Computed values

WC run on Cl4 I1 K5 (R-3m, no. 166) finished: computed smallest direct gap = 3.620 eV
PET-OMat-S+D3(BJ) (machine-learned potential) run on P2 Se3 (R-3m, no. 166) (remark: without LO-TO splitting) finished: highest zone-center phonon frequency = 355 cm-1
GGA-PBE run on CoNi3B2 (Fmm2), -3% uniaxial strain along [001] finished: computed band gap = 0.00 eV
PBE+U run on Cr1 Fe1 O5 Pb1 (C2/m, no. 12) finished: formation energy = -1.64 eV/atom
PET-OMat-S (machine-learned potential) run on zinc blende ZnS (F-43m, no. 216), +1.6% [111] uniaxial strain finished: volume = 20.4 Å³/atom; vs expt.: unstrained ZnS (F-43m): volume = 19.78 Å³/atom (diffraction)
PET-OMat-S (machine-learned potential) run on C1 Fe6 Sn2 Ti3 (P-3m1, no. 164) (remark: without LO-TO splitting) finished: highest zone-center phonon frequency = 410 cm-1
GGA-PBEsol run on Mn6 Sc1 Si3 Sn3 (P-6m2, no. 187) finished: volume = 14.7 Å³/atom
PBE+D3(BJ) run on Al4 As3 P1 (P-43m, no. 215) (remark: without LO-TO splitting) finished: highest zone-center phonon frequency = 405 cm-1
GGA-PBEsol run on Mo2 N3 W1 (P6₃/mmc, no. 194), biaxial ε_∥ = -2.4%, (0001) plane finished: density of states within about 0.4 eV of the Fermi level = 0.464 states/eV per atom, energy relative to the unstrained cell = 28.10 meV/atom, mean in-plane stress, positive in tension = -19.39 GPa
GGA-PBEsol run on MgO (Fm-3m), at 20 GPa finished: mean electronic relative permittivity = 3.054, long-wavelength refractive index (mean over directions) = 1.748, birefringence (extraordinary less ordinary index) = 0.000; vs expt.: MgO (Fm-3m) at ambient pressure: electronic permittivity = 3.01 (295 K, from oscillator fit to reflectance, infrared reflectance); MgO (periclase, Fm-3m) at ambient pressure: refractive index = 1.74 (visible light)
GGA-PBEsol run on Ga2 In1 N3 (Cm, no. 8) finished: lattice constant a = 14.34 Å, lattice constant b = 3.282 Å, lattice constant c = 6.614 Å, density = 6.494 g/cm³, mean distance to the nearest neighbour = 1.977 Å, β of the conventional cell = 103.2 °
GGA-PBEsol run on InAlB2Sb4 (Cm), -3% biaxial strain in the (001) plane finished: volume = 23.7 Å³/atom
GGA-PBEsol run on Hf1 N2 Zr1 (C2/m, no. 12) finished: volume = 11.6 Å³/atom
GGA-PBE run on S7 Se1 Sn4 (R3m, no. 160) finished: lattice constant a = 7.533 Å, lattice constant c = 18.22 Å, density = 4.329 g/cm³, mean distance to the nearest neighbour = 2.612 Å, shortest distance from S to its first shell of neighbours = 2.601 Å, longest distance from S to its first shell of neighbours = 2.613 Å
PET-OMAD-S+D3(BJ) (machine-learned potential) run on scheelite-type NaO₄I finished: volume = 13.8 Å³/atom; vs expt.: volume = 14.18 Å³/atom (diffraction)
HSE06@PBE run on H2 O1 (I4₁/amd, no. 141) finished: computed smallest direct gap = 7.812 eV; vs expt.: H2 O1 (ice, P63/mmc): optical gap = 7.4 eV (ultraviolet absorption edge)